compound & symmetry & system & theory & remark & low-frequency dielectric constant & expt. \\
\hline
α-quartz SiO2 & - & ε_[1-100] = +3%, uniaxial & GGA-PBEsol & - & 5 & unstrained SiO2 (quartz, P3121): static permittivity = 4.5 (approximate) \\
ScAl2N3 & P3m1 & ε_[1-100] = +3%, uniaxial & GGA-PBEsol & - & 11 & - \\
AlInN2 & P3m1 & - & GGA-PBEsol & doubtful & 11 & - \\
MgGaAlSe4 & I-4 & - & GGA-PBEsol & - & 9 & - \\
Cu2SrO2 & I4_1/amd & - & GGA-PBE & - & 16 & - \\
Al3GaS6 & R3 & (0001) biaxial strain, ε∥ = +1.6%, ε⊥ = 0 & GGA-PBE & - & 21 & - \\
SnMg2SiN4 & I-4 & ε_[001] = +0.8%, uniaxial & GGA-PBE & - & 10 & - \\
Sc2CdS4 & I-4 & in the unit cell of CdAl2S4 & GGA-PBE & - & 9 & - \\
O3-CoNaO2 & - & 15 GPa & GGA-PBE & doubtful & 10 & - \\
Al4Sb3P & P-43m & +3% uniaxial deformation along [111], cell otherwise fixed & GGA-PBEsol & doubtful & 14 & - \\
gray selenium (Se) & - & ε_biax = -1.2% in the (10-10) plane & PBE+D3(BJ) & doubtful & 26 & unstrained Se (trigonal, P3121): static permittivity = 8.5 \\
Ca2Rb2AsSb & P4mm & - & GGA-PBEsol & - & 13 & - \\
MgZnO2 & R3m & +0.8% biaxial strain in the (0001) plane & GGA-PBEsol & - & 8 & - \\
scheelite-type ReNaO4 & - & ε_biax = +2.4% in the (001) plane & GGA-PBEsol & - & 8 & - \\
SnPbTi2O6 & P4mm & - & GGA-PBE & - & 34 & - \\
CsO3Cl & R3m & ε_biax = +1.5% in the (11-20) plane & GGA-PBE & - & 7 & - \\
MgSiN2 & R3m & ε_biax = -1.5% in the (0001) plane & GGA-PBE & - & 9 & unstrained MgSiN2 (Pna21): static permittivity = 10 (powder) \\
LiF & - & ε_biax = +1% in the (001) plane & GGA-PBE & - & 12 & unstrained LiF (Fm-3m): static permittivity = 9 (298 K) \\
anatase-type SnO2 & I4_1/amd & ε_biax = -1.2% in the (001) plane & revPBE+D3(BJ) & - & 10 & unstrained SnO2 (P42/mnm): static permittivity = 9 (ceramic) \\
TiSi2O6 & C2 & in the unit cell of Si2GeO6 & GGA-PBEsol & - & 6 & - \\
AlGaP2 & P3m1 & ε_[11-20] = -1.5%, uniaxial & GGA-PBE & - & 11 & - \\
SrBaF4 & P4/mmm & ε_biax = +2% in the (100) plane & GGA-PBE & - & 9 & - \\
TiSr2GeO6 & Fm-3m & in the unit cell of Sr2ZrGeO6 & GGA-PBEsol & - & 138 & - \\
In2Ga3AlP6 & P3m1 & - & GGA-PBEsol & doubtful & 13 & - \\